Formula, Space group, Case, measured, Method, Remark, Mean atomic volume [Å³ per atom]
LaSeCl, F-43m, -, -, vdW-DF-C09, -, 27.9
AlLa2, C2/c, -, -, SevenNet-l3i5 (machine-learned potential), doubtful: it relaxed to a cell whose proportions differ from the given one's by over 8%, 29.4
ordered Mg0.5Cd0.5S0.5Te0.5, P3m1, +1% uniaxial strain along [0001], -, HSEsol, -, 28.4
NbTiN, P4/nmm, -, -, DFT-HSE06, -, 12.8
MgIn2, C2/c, -, -, PET-MAD-S 1.6 (machine-learned potential), doubtful, 23.7
Sr2Zn3, Immm, -, -, DFT-PBEsol, -, 25.2
HfThCl8, I-4m2, +1.5% biaxial strain in the (110) plane, -, PET-OMat-S (machine-learned potential), -, 26.4
Ti2SnAsTe2, P-4m2, -, -, rVV10, -, 22.2
ordered SbSeBr0.25Cl0.75, P3m1, -, -, r2SCAN+D3(BJ), -, 28.6
V5RuGe2, P-4m2, -, -, PET-OMAD-S (machine-learned potential), -, 13.0
ordered MgBr0.5I1.5, Pm, -, -, MACE-MPA-0+D3(BJ) (machine-learned potential), -, 32.6
InPd, P63/mmc, -, -, optB88-vdW, -, 20.8
wurtzite GaAs, P63mc, -, GaAs (F-43m): volume 22.59 Å³/atom (diffraction), GFN1-xTB (tight binding), -, 24.1
Ag2Pt5, I4/mmm, -, -, PET-MAD-S 1.6 (machine-learned potential), -, 15.9
AgTlTe, Pnma, -, volume 27.63 Å³/atom (diffraction), r2SCAN+rVV10, -, 27.7
In5N2P2As, R3m, -, -, HSEsol, -, 21.2
TiCo2Sn, I4/mmm, -, TiCo2Sn (Fm-3m): volume 13.96 Å³/atom (diffraction), DFT-r2SCAN, -, 13.9
MgH2CdO2Cl2, P3m1, -, -, WC, -, 13.5
CaRu2GeAs, I4mm, -, -, DFT-r2SCAN, -, 18.0
ordered Cd0.25Zn0.75Se0.5Te0.5, Pm, -2.4% biaxial strain in the (010) plane, -, PET-MAD-S 1.6 (machine-learned potential), -, 26.3
BaPdAlGa, R3m, -, -, SCAN+rVV10, -, 24.8
AuZnIn2, P63/mmc, -, -, HSEsol, doubtful: it relaxed to a cell whose proportions differ from the given one's by over 8%, 21.3
RuIn3, P42/mnm, -, -, DFT-HSE06, -, 22.3
La6Al2O, Fm-3m, -, -, HSE03, -, 29.2